formula	symmetry	system	theory	remark	result	measured
rhombohedral Al3 Cr1 O6	R3	P = 6 GPa	PBE	-	ΔV/V -2.507 %	-
S5 Se1 W3	-	isolated sheet, uniaxially strained by +0.75% along a shortest lattice vector	PET-OMAD-S (machine-learned potential)	-	total energy per atom referenced to zero strain 0.495 meV/atom; σ_2D (uniaxial, tensile positive) 0.850 N/m	-
Cu2SeSO8	Amm2	-1% biaxial strain in the (001) plane	PBEsol	-	volume 11.3 Å^3/atom	-
cubic Cd4 S3 Te1	P4̄3m	+1.6% [111] uniaxial strain	PBE	-	hole effective mass m_h* harmonically averaged over directions 0.236 m₀	-
trigonal Ge6 Pb1 Si5	P3m1	-	PET-OMat-S (machine-learned potential)	-	shear modulus (VRH average) 33.40 GPa; Young's modulus (Voigt–Reuss–Hill average) 84.90 GPa; stiffness matrix element C11 112.8 GPa; stiffness matrix element C12 28.86 GPa; stiffness matrix element C13 43.92 GPa; stiffness matrix element C33 97.57 GPa	-
ScInGa2O6	R3	+2.25% biaxial strain in the (0001) plane	r2SCAN	-	m_e* 0.30 m₀	-
tetragonal zirconium titanate	P4̄m2	P = 4 GPa	GW (G₀W₀@LDA)	-	theoretical electronic band gap 3.89 eV	ZrTiO4 (alloy, Pbcn) at ambient pressure: band gap = 3.65 eV (diffuse reflectance at room temperature)
hexagonal Mo1 Se4 W1	P6̄m2	[11̄00], [112̄0] shear strain component = +3.6%	PBE0@PBE	-	theoretical direct band gap 2.640 eV	unstrained Mo1 Se4 W1 (alloy, P63/mmc): smallest direct gap = 1.56 eV (optical absorption at room temperature)
trigonal Hg1 Te4 Zn3	P3m1	-	r2SCAN	-	minimum optical phonon frequency ω_min at the Γ point (imaginary modes negative) 23.38 1/cm	-
BaPbZr2O6	Pmm2	+0.5% uniaxial strain along [010]	SevenNet-0 (machine-learned potential)	-	volume 15.4 Å^3/atom	-
trigonal Al1 As1 Ga1 P3	P3m1	-	GFN1-xTB (tight binding)	-	minimum optical phonon frequency ω_min at the Γ point (imaginary modes negative) -30.19 1/cm	-
InGaS3	R-3	-	PBEsol	doubtful: it includes the strain energy of another functional's geometry	ΔE_f -0.55 eV/atom	-
trigonal C1 Ge1 Pb2	P3m1	-	r2SCAN	doubtful: it includes the strain energy of another functional's geometry	ΔE_f 1.00 eV/atom	-
monoclinic Al1 Ga1 In2 P4	Cm	-	vdW-DF	doubtful: it includes the strain energy of another functional's geometry	ΔE_f -0.37 eV/atom	-
pseudocubic cadmium indium selenide	-	(001)-plane biaxial strain: +1%	r2SCAN	-	total energy per atom referenced to zero strain 0.920 meV/atom; half-trace of the in-plane stress tensor (compression negative) 0.517 GPa	-
PbSrTi2O6	P4mm	-3% uniaxial strain along [110]	WC	doubtful	m_e* 0.59 m₀	-